DFT results

TiMn₂GaC₂ in P6₃/mmc, No. 194 / GGA-PBEsol / cell volume per atom: 10.5 A^3/atom
BaGa₄C₅ in P2₁/m, No. 11 / r2SCAN+rVV10 / cell volume per atom: 16.0 A^3/atom
In₂Sn₂O₅ in P2₁/c, No. 14 / r2SCAN+rVV10 / cell volume per atom: 15.1 A^3/atom
AlSnO2 in I4/mmm / r2SCAN+rVV10 / cell volume per atom: 17.9 A^3/atom
K₂O in P6̄2m, No. 189 / r²SCAN / cell volume per atom: 19.5 A^3/atom; vs experiment: K2O (Fm-3m): volume 22.22 Å³/atom (diffraction)
AgZn₂FeTe₄ in I4̄2m, No. 121 / r2SCAN+rVV10 / cell volume per atom: 28.8 A^3/atom
Cs₂PtGe₃ in P6₃/mcm, No. 193, non-spin-polarized / r²SCAN / cell volume per atom: 33.4 A^3/atom
VMoC in P2₁/c, No. 14 / r²SCAN / cell volume per atom: 11.6 A^3/atom